PBE predicts that HgIr4Mn2Ge [R-3m] (biaxially strained by +1.5% in the (0001) plane) has a length of lattice vector a of 4.444 Å, a c of 21.39 Å, a crystallographic density Dx of 15.69 g cm⁻³, a mean nearest-neighbour distance of 2.575 Å, a d_min(Mn–first shell) of 2.607 Å and a distance from manganese to the furthest atom in its first coordination sphere of 3.167 Å. MACE-MPA-0 (machine-learned potential) predicts that PbCdSeTe [P3m1] has a volume of 38 Å³/atom. PBEsol gives Ca2SnPCl3 [P4/mmm] (on the lattice of Ca2SnPBr3) (remark: doubtful: the k-mesh, or the interpolation on it, may be too coarse) an electronic DOS in a window of about ±0.2 eV centered on the Fermi energy of 0.118 states/eV per atom. PBE+D3(BJ) predicts that MoSSe [P-3m1] has a volume of 18 Å³/atom. revTPSS predicts that GeSiO4 [I-4] (biaxially strained by -2.4% in the (110) plane) (remark: doubtful) has a hole effective mass (harmonic mean over directions) of 3.682 m_e. vdW-DF-C09 gives Zn2CdMg2Se5 [Imm2] an enthalpy of formation of -0.9 eV atom⁻¹. PBEsol gives Ga5PSb4 [I-4] an enthalpy of formation of -0.2 eV atom⁻¹. SevenNet-0 (machine-learned potential) gives Al2GaP2As [Cm] a volume of 22 Å³/atom. r2SCAN predicts that TaGe [P63/mmc] has a bulk modulus of 125 GPa. MACE-MPA-0 (machine-learned potential) gives YSiGeNbS8 [I-4m2] (biaxially strained by -3% in the (001) plane) an E_strain of 11.14 meV per atom and a mean in-plane stress (negative in compression) of -2.811 GPa. PBEsol predicts that CsAg2In2As3 [P-4m2] (+1.5% biaxial strain in the (001) plane, other dimensions held) has a theoretical Eg of 0.0 eV. PBE gives GaCuSSe [Pmm2] a length of lattice vector a of 3.857 Å, a lattice constant b of 3.913 Å, a c of 5.578 Å, a crystallographic density Dx of 4.818 g cm⁻³, a mean nearest-neighbour distance of 2.353 Å and a d_min(S–first shell) of 2.296 Å. PBE0@PBE gives Pb5S4Te [I4/m] a theoretical direct band gap of 1.141 eV. PBE gives ZrGeTe4 [Cmc21] (uniaxial strain ε = -3.6% along [001]) a theoretical direct band gap of 0.456 eV. PBEsol predicts that WZ InP (uniaxial strain ε = +2.4% along [0001]) has an average lateral strain of -0.510 %. TPSS gives PbS2O5 [P21/c] a theoretical direct band gap of 3.889 eV. PBE gives ZnCdMg2Se4 [Pm] (uniaxial strain ε = -2% along [100]) a length of lattice vector a of 6.774 Å, a lattice constant b of 4.253 Å, a c of 7.369 Å, a crystallographic density Dx of 4.242 g cm⁻³, a mean nearest-neighbour distance of 2.543 Å and a d_min(Se–first shell) of 2.471 Å. PBE predicts that GaInCu2S4 [I-4] has a theoretical direct band gap of 0.291 eV. PBE gives Ga3AsSb2 [I-4m2] (remark: without LO-TO splitting) a highest-frequency Γ mode without LO–TO splitting of 233 cm-1. r2SCAN gives Cd4SeTe3 [Cm] (biaxially strained by -2.4% in the (100) plane) an electron band mass of 0.10 m_e. PBE predicts that WHfO4 [Pc] (biaxially strained by -1.6% in the (010) plane) has a distance from hafnium to the furthest atom in its first coordination sphere of 2.178 Å and a strain component in the direction normal to (010) of 1.529 %. PBE gives Mn6InSb [P-6m2] (spins alternating (0001) planes) a length of lattice vector a of 5.440 Å, a c of 4.363 Å, a crystallographic density Dx of 8.409 g cm⁻³ and a mean nearest-neighbour distance of 2.561 Å. PBE+U gives layered Li2MnO3 [C2/m] (-0.8% uniaxial strain along [010]) a highest spin magnetic moment among all atomic sites of 2.915 μB. When unstrained Li2MnO3 (C2/m) is measured, the ordered moment is 2.296 μB (single crystal, for Mn, 10 K, single-crystal neutron diffraction). PBE gives ZnMgO2 [P3m1] (uniaxial strain ε = -1.5% along [1-100]) a theoretical direct band gap of 1.687 eV. Experiment gives ZnMgO2 (alloy, P63mc) a band gap of 4.5 eV (film).